At the MACE-MPA-0 (machine-learned potential) level, NaI (#225) (uniaxially strained by -3% along [111]) (remark: without LO-TO splitting) shows a highest Γ-point phonon frequency of 103 cm⁻¹. In experiments on NaI (Fm-3m), the highest zone-centre phonon is 115 cm⁻¹ (film, far-infrared transmission).
According to GFN1-xTB (tight binding), Ga₃PAs₂ (#44) (remark: without LO-TO splitting) has a highest Γ-point phonon frequency of 308 cm⁻¹.
According to PET-OMat-S (machine-learned potential), Co₂AuNiAs₂ (#189) (remark: without LO-TO splitting) has a highest Γ-point phonon frequency of 264 cm⁻¹.
At the PET-OMAD-S (machine-learned potential) level, Ag₂Cd (#139) ((001) biaxial strain, ε = +1.5%) (remark: without LO-TO splitting) shows a highest Γ-point phonon frequency of 138 cm⁻¹.
According to PBEsol, In₃GaSe₄ (#121) (remark: without LO-TO splitting) has a highest Γ-point phonon frequency of 248 cm⁻¹.
According to PBE, orthorhombic Na₂CrO₄ (remark: doubtful; without LO-TO splitting) has a highest Γ-point phonon frequency of 939 cm⁻¹.
At the PET-OMat-S (machine-learned potential) level, KLaHf₂O₆ (#25) (remark: without LO-TO splitting) shows a highest Γ-point phonon frequency of 755 cm⁻¹.
According to PET-OMat-S (machine-learned potential), Th₂Zn (#140) (remark: without LO-TO splitting) has a highest Γ-point phonon frequency of 149 cm⁻¹.
According to PBEsol, Ba2CaTeO6 (Fm-3m) (at 12 GPa) (remark: without LO-TO splitting) has a highest Γ-point phonon frequency of 812 cm⁻¹. When Ba2CaTeO6 (Fm-3m) at ambient pressure is measured, the highest zone-centre phonon is 748 cm⁻¹ (powder, Raman).
At the PET-OMAD-S (machine-learned potential) level, delta′-NbN (P63/mmc) (-3% biaxial strain in the (10-10) plane, other dimensions held) (remark: without LO-TO splitting) shows a highest Γ-point phonon frequency of 732 cm⁻¹.
According to MACE-MPA-0 (machine-learned potential), InGaAl2O6 (P-3m1) (remark: without LO-TO splitting) has a highest Γ-point phonon frequency of 704 cm⁻¹.
At the PBE level, GeSi₃ (#160) (under 1 GPa) (remark: without LO-TO splitting) shows a highest Γ-point phonon frequency of 488 cm⁻¹. In experiments on Si0.75Ge0.25 (diamond-type random alloy, Fd-3m), the highest zone-centre phonon is 502 cm⁻¹ (film, 300 K, Raman scattering).
According to PBEsol, OsPt₂Ni (#123) (remark: without LO-TO splitting) has a highest Γ-point phonon frequency of 216 cm⁻¹.
According to PET-OMat-S (machine-learned potential), Ga₂PAs (#160) (lattice parameters set to In₂PAs values) (remark: without LO-TO splitting) has a highest Γ-point phonon frequency of 254 cm⁻¹.
According to rev-vdW-DF2, MoSeTe (#187) (remark: without LO-TO splitting) has a highest Γ-point phonon frequency of 330 cm⁻¹.
At the PBEsol level, KAuS (#63) (uniaxially strained by -0.8% along [001]) (remark: without LO-TO splitting) shows a highest Γ-point phonon frequency of 331 cm⁻¹.
At the PET-OMAD-S (machine-learned potential) level, AgZn₂GaS₄ (#31) (remark: without LO-TO splitting) shows a highest Γ-point phonon frequency of 359 cm⁻¹.
According to PBEsol, RuNiSi₂ (#4) (remark: without LO-TO splitting) has a highest Γ-point phonon frequency of 440 cm⁻¹.
At the PET-MAD-S 1.6+D3(BJ) (machine-learned potential) level, S (#154) (uniaxially strained by +1.5% along [11̄00]) (remark: without LO-TO splitting) shows a highest Γ-point phonon frequency of 459 cm⁻¹. Experiment gives unstrained S (Fddd) a highest zone-centre phonon of 477 cm⁻¹ (the highest of the modes with A_g symmetry, below 20 K, by vibrational spectroscopy).
At the PBEsol level, CsRbOs₄O₁₂ (#119) (remark: without LO-TO splitting) shows a highest Γ-point phonon frequency of 758 cm⁻¹.
According to PBEsol, CsSbP2O8 (P-3) (remark: without LO-TO splitting) has a highest Γ-point phonon frequency of 1222 cm⁻¹.
At the BLYP level, Sn₂GeSeTe₂ (#164) (remark: without LO-TO splitting) shows a highest Γ-point phonon frequency of 137 cm⁻¹.
According to PBE, tetragonal scheelite BiVO4 (I41/a) (started as I41/a) (remark: without LO-TO splitting) has a highest Γ-point phonon frequency of 789 cm⁻¹. When BiVO4 (C2/c) is measured, the highest zone-centre phonon is 831 cm⁻¹ (295 K, Raman scattering).
At the MACE-MPA-0 (machine-learned potential) level, Ta2NbC3 (Immm) (remark: without LO-TO splitting) shows a highest Γ-point phonon frequency of 627 cm⁻¹.